Q: What does HSE06 give for a 2D form of Sb2Se2Te (R-3m, no. 166) (thickness of 2 layers)?
A: The ionization potential is 5.34 eV.

Task: estimate the PBE+D3(BJ) result for W3S4Se2 (Cm, no. 8).
Answer: average layer spacing d_avg 6.152 Å

Q: What does rev-vdW-DF2 give for a 2D form of Ga2TeSe (remark: doubtful)?
A: The conduction band minimum below the vacuum level is 4.10 eV.

Task: estimate the SCAN result for Ta3W3N4 (P4mm, no. 99).
Answer: density of states within about 0.4 eV of the Fermi energy 0.271 states/eV per atom

Task: estimate the PBE+D3(BJ) result for NbWMo2S8 (Pmm2, no. 25).
Answer: density ρ 5.719 g cm⁻³, average nearest-neighbour interatomic distance 2.409 Å, lattice constant a 3.191 Å, b lattice parameter 11.93 Å, lattice parameter c 5.532 Å and average distance from W to its 6 nearest neighbors 2.410 Å

Q: What does PBEsol give for Sn on the In site (Sn_In) (next to 3 P and 1 Sb) in In2PSb (P3m1, no. 156) (1 out of 18)?
A: The lattice constant a is 4.393 Å, the lattice parameter c is 7.186 Å, the average distance from the dopant site to its 4 nearest neighbors is 2.711 Å and the per-atom volume change ΔV/V_0 is 0.682 %.

Task: estimate the HSE06@PBE result for the (001) face of orthorhombic CsAgCl2 (5.8 Å thick layer).
Answer: conduction band minimum below the vacuum level 2.30 eV

Task: estimate the PET-OMAD-S+D3(BJ) (machine-learned potential) result for a neutral vacant Ca site (Va_Ca) in novgorodovaite (CaCH2O3Cl) (32-site supercell, all Δμ = 0 relative to the elemental phases).
Answer: defect formation energy 8.34 eV

Q: What does PBE give for BaMg2P2 (P-3m1, no. 164)?
A: The average volume per atom is 25.4 Å3/atom.

Task: estimate the optB86b-vdW result for the (100) face of Si3GeSn2 (Imm2, no. 44) (8.2 Å thick hydrogen-passivated film) (remark: doubtful: it includes the strain energy of another functional's geometry).
Answer: excess energy per unit surface area vs. the bulk and free H2 molecules 0.336 J m⁻²

Task: estimate the vdW-DF-C09 result for the (100) face of RuCuAl4 (I422, no. 97) (12.0 Å thick layer).
Answer: density of states within about 0.2 eV of the Fermi energy 0.506 states/eV per atom

Q: What does PBE give for the (11-20) surface of Nb2CN (R-3m) (6.3 Å film)?
A: The surface energy per unit area is 2.60 J m⁻².

Task: estimate the r2SCAN result for the (110) surface of W6C5 (C2/m) (4.4 Å film).
Answer: E_vac − E_F 4.27 eV

Task: estimate the PBEsol result for a neutral vacant Al site (Va_Al) (site 1 of 2) in Ga2AlP3 (P3m1, no. 156) (calculated in a cell of 36 atoms).
Answer: average displacement of first-nearest-neighbor atoms away from the defect site -0.228 Å and maximum host-atom displacement Δr_max 0.232 Å

Q: What does PET-OMat-S (machine-learned potential) give for Cs2Na2PBr (P4mm)?
A: The ΔE_f is -0.78 eV per atom.

Q: What does r²SCAN+rVV10 give for a neutral Ba vacancy in BaS2 (C2/c) (24-atom cell)?
A: The total spin moment per cell is 2 μ_B and the largest atomic spin magnetic moment is 0.114 μ_B.

Task: estimate the r2SCAN result for the (110) face of Ag2Cu2Al (I4mm, no. 107) (8.4 Å thick layer) (remark: doubtful: it includes the strain energy of another functional's geometry).
Answer: surface energy per unit area 1.19 J m⁻²

Q: What does PBEsol give for a neutral Ga antisite on the Se site (Ga_Se) (3-fold site) in lacunar spinel GaTa4Se8 (26-site supercell, all Δμ = 0 relative to the elemental phases)?
A: The defect formation energy is 2.85 eV.

Q: What does PBEsol give for RuPdZnPb (P4mm, no. 99) (remark: without LO-TO splitting)?
A: The top zone-centre optical mode is 186 1/cm.

Q: What does PBEsol give for Ba2SiGe3 (Imm2, no. 44)?
A: The ΔE_f is -0.51 eV per atom.

Task: estimate the PBEsol result for Pt4RuIrNi2Si8 (Cm, no. 8).
Answer: density of states within about 0.4 eV of the Fermi energy 0.266 states/eV per atom and E_mix (ref. Pt2IrNiSi4 and Pt2RuNiSi4, both Pm) 0.539 meV per atom

Task: estimate the PBEsol result for the (010) face of InSe (Pnnm, no. 58) (22.1 Å thick layer).
Answer: E_vac − E_F 4.27 eV
In experiments on InSe (R3m), the work function is 4.5 eV ((001) face, XPS secondary-electron cutoff).

Task: estimate the r²SCAN+D3(BJ) result for TaNbW2SSe7 (Pm).
Answer: density of states within about 0.4 eV of the Fermi energy 0.330 states/eV per atom and E_mix (ref. Nb2W2SSe7 and Ta2W2SSe7, both Pm) -0.798 meV per atom

Task: estimate the PET-OMat-S (machine-learned potential) result for a neutral Co self-interstitial (Co_i) in IrCoNiSi6 (Imm2, no. 44) (36-site supercell, all Δμ = 0 relative to the elemental phases).
Answer: defect formation energy -0.34 eV

Task: estimate the PBE result for the (110) face of 3C-SiC (F-43m, no. 216) (6.2 Å thick hydrogen-passivated film).
Answer: excess energy per unit surface area vs. the bulk and free H2 molecules -0.093 J m⁻²

Q: What does PBEsol give for a neutral vacant C site (Va_C) in CV2 (P-3m1, no. 164) (calculated in a cell of 27 atoms)?
A: The average displacement of first-nearest-neighbor atoms away from the defect site is 0.064 Å and the maximum host-atom displacement Δr_max is 0.068 Å.

Task: estimate the PBEsol result for Sc2TaNbO8 (C222, no. 21) (remark: doubtful).
Answer: direction-averaged hole mass m_h (harmonic mean) 1.821 mₑ

Task: estimate the MACE-MPA-0 (machine-learned potential) result for PdNiSi2 (P21, no. 4).
Answer: Hill-averaged shear modulus G_H 40.41 GPa and Young's modulus (Voigt–Reuss–Hill average) 111.9 GPa

Task: estimate the r²SCAN+rVV10 result for Si substituting for Ge in ThRu2Ge2 (I4/mmm) (1 in 10) (remark: doubtful: it includes the strain energy of another functional's geometry).
Answer: substitutional energy -0.63 eV

Q: What does PBEsol give for the (010) surface of PtPdSi2 (P21/m) (3.6 Å film)?
A: The density of states within about 0.2 eV of the Fermi energy is 0.628 states/eV per atom.

Q: What does PBE give for Y2Al3In3N8 (Cmm2, no. 35)?
A: The average volume per atom is 14.3 Å3/atom.

Task: estimate the PET-OMat-S (machine-learned potential) result for BaYbPBr (R3m, no. 160) (remark: doubtful: it relaxed to a cell whose proportions differ from the given one's by over 8%).
Answer: ΔE_f -1.47 eV per atom